{"formula": "marcasite-type ruthenium diphosphide", "sg": "No. 58", "case": "+3% biaxial strain in the (100) plane", "xc": "PBEsol", "remark": "without LO-TO splitting", "highest zone-center phonon [cm-1]": 482}
{"formula": "SiGe", "sg": "P21/m", "case": "-1% biaxial strain in the (001) plane", "experimental value": "Si0.5Ge0.5 (diamond-type random alloy, Fd-3m): highest zone-centre phonon = 490 cm⁻¹ (film, 300 K, Raman scattering)", "xc": "PBEsol", "remark": "without LO-TO splitting", "highest zone-center phonon [cm-1]": 490}
{"formula": "osbornite (titanium(III) nitride)", "xc": "PET-MAD-S 1.6 (machine-learned potential)", "remark": "without LO-TO splitting", "highest zone-center phonon [cm-1]": 535}
{"formula": "AlSc3N4", "sg": "No. 123", "case": "+2.4% uniaxial strain along [110]", "xc": "BLYP", "remark": "without LO-TO splitting", "highest zone-center phonon [cm-1]": 741}
{"formula": "Sc3LaO6", "sg": "R3", "xc": "PBE", "remark": "without LO-TO splitting", "highest zone-center phonon [cm-1]": 633}
{"formula": "LaBa2SbO6", "sg": "No. 148", "case": "+2% biaxial strain in the (0001) plane, other dimensions held", "xc": "r2SCAN", "remark": "without LO-TO splitting", "highest zone-center phonon [cm-1]": 682}
{"formula": "rock-salt barium monoselenide", "sg": "No. 225", "case": "+2.4% biaxial strain in the (001) plane, other dimensions held", "experimental value": "unstrained BaSe (Fm-3m): highest zone-centre phonon = 100 cm⁻¹ (infrared reflection TO mode)", "xc": "PBE", "remark": "without LO-TO splitting", "highest zone-center phonon [cm-1]": 103}
{"formula": "β-GaCo", "xc": "PBE", "remark": "without LO-TO splitting", "highest zone-center phonon [cm-1]": 230}
{"formula": "GaIrLi2", "sg": "No. 216", "xc": "r2SCAN", "remark": "without LO-TO splitting", "highest zone-center phonon [cm-1]": 442}
{"formula": "HgZnI4", "sg": "No. 115", "case": "-2.4% biaxial strain in the (001) plane", "xc": "PBE+D3(BJ)", "remark": "without LO-TO splitting", "highest zone-center phonon [cm-1]": 207}
{"formula": "CdZnSSe", "sg": "P3m1", "case": "on the lattice of HgZnSSe", "xc": "PBEsol", "remark": "without LO-TO splitting", "highest zone-center phonon [cm-1]": 292}
{"formula": "tetragonal perovskite potassium metaniobate", "case": "+0.8% uniaxial strain along [100]", "experimental value": "unstrained KNbO3 (orthorhombic perovskite, Amm2): highest zone-centre phonon = 602 cm⁻¹ (ceramic, 300 K, Raman scattering)", "xc": "PBEsol", "remark": "without LO-TO splitting", "highest zone-center phonon [cm-1]": 576}
{"formula": "cadmium diarsenide (CdAs2)", "sg": "No. 98", "case": "+3% biaxial strain in the (001) plane", "xc": "r2SCAN", "remark": "without LO-TO splitting", "highest zone-center phonon [cm-1]": 249}
{"formula": "delafossite ScAgO2", "xc": "PBE", "remark": "without LO-TO splitting", "highest zone-center phonon [cm-1]": 608}
{"formula": "Pd2GeSi2", "sg": "No. 139", "xc": "MACE-MPA-0 (machine-learned potential)", "remark": "doubtful: it relaxed to a cell whose proportions differ from the given one's by over 8%; without LO-TO splitting", "highest zone-center phonon [cm-1]": 416}
{"formula": "BaSnP2O8", "sg": "C2/m", "case": "-4.5% uniaxial strain along [010]", "xc": "r2SCAN", "remark": "without LO-TO splitting", "highest zone-center phonon [cm-1]": 1200}
{"formula": "wurtzite gallium mononitride", "sg": "No. 186", "case": "+3% biaxial strain in the (0001) plane, other dimensions held", "experimental value": "unstrained GaN (P63mc): highest zone-centre phonon = 692 cm⁻¹ (300 K, inelastic x-ray scattering)", "xc": "PBE", "remark": "without LO-TO splitting", "highest zone-center phonon [cm-1]": 619}
{"formula": "InPS4", "sg": "I-4", "case": "+3% uniaxial strain along [100], other dimensions held", "xc": "PBE", "remark": "without LO-TO splitting", "highest zone-center phonon [cm-1]": 525}
{"formula": "TiGeC2", "sg": "No. 186", "case": "-0.8% biaxial strain in the (0001) plane", "xc": "LDA", "remark": "without LO-TO splitting", "highest zone-center phonon [cm-1]": 772}
{"formula": "Cd6S5Se", "sg": "No. 156", "xc": "PBE", "remark": "without LO-TO splitting", "highest zone-center phonon [cm-1]": 289}
{"formula": "Zn4S2SeTe", "sg": "No. 25", "case": "-3% biaxial strain in the (010) plane", "xc": "PBEsol", "remark": "without LO-TO splitting", "highest zone-center phonon [cm-1]": 317}
{"formula": "AlGaP2", "sg": "No. 160", "xc": "PBE", "remark": "without LO-TO splitting", "highest zone-center phonon [cm-1]": 426}
{"formula": "TaHfSe4", "case": "isolated sheet", "xc": "PBE", "remark": "without LO-TO splitting", "highest zone-center phonon [cm-1]": 240}
{"formula": "InAuS2", "sg": "No. 156", "xc": "MACE-MPA-0 (machine-learned potential)", "remark": "without LO-TO splitting", "highest zone-center phonon [cm-1]": 271}
{"formula": "AlB2-type hafnium diboride", "sg": "No. 191", "xc": "r2SCAN", "remark": "without LO-TO splitting", "highest zone-center phonon [cm-1]": 821}
{"formula": "Al3Co", "sg": "No. 123", "case": "+0.8% biaxial strain in the (001) plane", "xc": "r2SCAN", "remark": "without LO-TO splitting", "highest zone-center phonon [cm-1]": 323}
{"formula": "TiSiC2", "sg": "No. 186", "xc": "PET-OMat-S+D3(BJ) (machine-learned potential)", "remark": "without LO-TO splitting", "highest zone-center phonon [cm-1]": 801}
{"formula": "ZrHfSi2O8", "sg": "No. 119", "case": "+1.2% uniaxial strain along [100]", "experimental value": "unstrained ZrHfSi2O8 (alloy, I41/amd): highest zone-centre phonon = 1014 cm⁻¹ (Raman spectroscopy)", "xc": "PBE", "remark": "without LO-TO splitting", "highest zone-center phonon [cm-1]": 974}
{"formula": "ZrLi2TeO6", "sg": "No. 146", "case": "+1.6% biaxial strain in the (0001) plane, other dimensions held", "xc": "PBE", "remark": "without LO-TO splitting", "highest zone-center phonon [cm-1]": 750}
{"formula": "AlInAsP", "sg": "No. 156", "xc": "PBE", "remark": "without LO-TO splitting", "highest zone-center phonon [cm-1]": 396}
{"formula": "LiZnN", "sg": "F-43m", "case": "+1.6% biaxial strain in the (110) plane, other dimensions held", "xc": "PBEsol", "remark": "without LO-TO splitting", "highest zone-center phonon [cm-1]": 470}
{"formula": "cristobalite-type BPO4", "sg": "I-4", "xc": "PBEsol", "remark": "without LO-TO splitting", "highest zone-center phonon [cm-1]": 1098}